Simulation summary

Calculations on trigonal AuAlSe<sub>2</sub> (P3m1) with MACE-MPA-0 (machine-learned potential) yield a volume per atom of 26 Å³ per atom. Calculations on rhombohedral HfZr<sub>2</sub>V<sub>2</sub>N<sub>5</sub> (R-3m) (+1.5% (11-20) biaxial strain) with PET-MAD-S 1.6 (machine-learned potential) yield a volume per atom of 11 Å³ per atom. Calculations on rhombohedral AgAl (R-3m) with AM05 yield a volume per atom of 16 Å³ per atom. Experiment gives unstrained Li2S (Fm-3m) a volume of 15.62 Å³/atom (diffraction). With WC, we obtain for antifluorite Li2S (Fm-3m) (-2% biaxial strain in the (001) plane) a volume per atom of 15 Å³ per atom. With PBEsol, we obtain for monoclinic HfNbN<sub>2</sub> (P2/m) a volume per atom of 11 Å³ per atom. With PBEsol, we obtain for orthorhombic CrCoP (Pnma) a volume per atom of 11 Å³ per atom. Experiment gives LuHg (Pm-3m) a volume of 23.46 Å³/atom (diffraction). With PET-MAD-S 1.6 (machine-learned potential), we obtain for B2 LuHg a volume per atom of 24 Å³ per atom. With SevenNet-0 (machine-learned potential), we obtain for monoclinic HfTi<sub>6</sub>N<sub>7</sub> (C2/m) (uniaxial [001] strain of -2.4%) a volume per atom of 10 Å³ per atom. With PBE, we obtain for orthorhombic TiGeO<sub>4</sub> (Cmmm) a volume per atom of 10 Å³ per atom. With PBEsol, we obtain for Y2O2Se (P-3m1) a volume per atom of 17 Å³ per atom. With vdW-DF-cx, we obtain for monoclinic PbSnS<sub>2</sub> (C2/m) a volume per atom of 26 Å³ per atom. Calculations on trigonal Ge<sub>7</sub>Si<sub>5</sub> (P3m1) (+1.5% (10-10) biaxial strain) with r2SCAN yield a volume per atom of 22 Å³ per atom. Experimentally, GeTe (Fm-3m) has a volume of 27.27 Å³/atom (diffraction). With optB88-vdW, we obtain for γ-germanium telluride (Pnma) a volume per atom of 29 Å³ per atom. With MACE-MPA-0 (machine-learned potential), we obtain for orthorhombic ordered Ca<sub>3</sub>Si<sub>0.5</sub>Ge<sub>0.5</sub>O (Imm2) (uniaxial [100] strain of +2.4%) a volume per atom of 22 Å³ per atom. Calculations on orthorhombic Ba<sub>2</sub>AsVO<sub>6</sub> (Amm2) with MACE-MPA-0 (machine-learned potential) yield a volume per atom of 18 Å³ per atom. Calculations on monoclinic InAl<sub>2</sub>BN<sub>4</sub> (Pm) with PBEsol yield a volume per atom of 10 Å³ per atom. Calculations on tetragonal TaWC<sub>2</sub> (P4/mmm) with CHGNet 0.3.0 (machine-learned potential) yield a volume per atom of 11 Å³ per atom. In experiments on unstrained Cs2SnI6 (Fm-3m), the volume is 43.67 Å³/atom (293 K, diffraction). With PBE, we obtain for cesium tin(IV) iodide double perovskite (uniaxial [111] strain of +2%) a volume per atom of 49 Å³ per atom. With SCAN, we obtain for tetragonal ordered Ba<sub>0.5</sub>Sr<sub>0.5</sub>HfO<sub>3</sub> (P4/mmm) (uniaxial [001] strain of +0.5%) a volume per atom of 14 Å³ per atom. With PET-OMat-S (machine-learned potential), we obtain for orthorhombic Fe<sub>3</sub>NiO<sub>4</sub> (Pmmm) (+1% (001) biaxial strain) a volume per atom of 10 Å³ per atom. In the lab, PbAs2S4 (Pnma) shows a volume of 23.16 Å³/atom (diffraction). With PBE, we obtain for orthorhombic PbAs<sub>2</sub>S<sub>4</sub> (Pnma) a volume per atom of 24 Å³ per atom. Experimentally, RhIn (Pm-3m) has a volume of 16.32 Å³/atom (diffraction). Calculations on CsCl-type RhIn with SCAN yield a volume per atom of 16 Å³ per atom. Experiment gives HgTe (F-43m) a volume of 34.01 Å³/atom (diffraction). With r2SCAN+rVV10, we obtain for HgTe (P3221) a volume per atom of 31 Å³ per atom. Measurements on unstrained Fe (Im-3m) find a volume of 11.73 Å³/atom (diffraction). With AM05, we obtain for tetragonal iron (I4/mmm) (-3.6% (110) biaxial strain) a volume per atom of 10 Å³ per atom. Experiment gives unstrained NiO (Fm-3m) a volume of 9.08 Å³/atom (diffraction). With rigid-ion Morse (force field), we obtain for cubic nickel oxide (-0.8% (110) biaxial strain) (remark: not the ground state) a volume per atom of 9 Å³ per atom. In experiments on IrSi (Pnma), the volume is 13.99 Å³/atom (diffraction). Calculations on IrSi (P213) with LAK yield a volume per atom of 13 Å³ per atom. Calculations on MgZnSn2O6 (Cm) with PBEsol yield a volume per atom of 12 Å³ per atom. Measurements on Si3N4 (P63/m) at ambient pressure find a volume of 10.42 Å³/atom (diffraction). Calculations on hexagonal silicon nitride (P6<sub>3</sub>/m) (P = 15 GPa, initial space group P63/m) with PBEsol yield a volume per atom of 10 Å³ per atom. With WC, we obtain for trigonal Sc<sub>3</sub>C<sub>2</sub>F (P-3m1) a volume per atom of 13 Å³ per atom. Experimentally, SnO2 (P42/mnm) at ambient pressure has a volume of 11.92 Å³/atom (diffraction). With PET-OMAD-S (machine-learned potential), we obtain for pyrite-type SnO2 (Pa-3) (at 8 GPa) a volume per atom of 11 Å³ per atom. Calculations on HfZr3O8 (C2/m) (-3% uniaxial strain along [010]) with CHGNet 0.3.0 (machine-learned potential) yield a volume per atom of 13 Å³ per atom. With PET-OMat-S (machine-learned potential), we obtain for LaCrAsS (P4/nmm) a volume per atom of 24 Å³ per atom.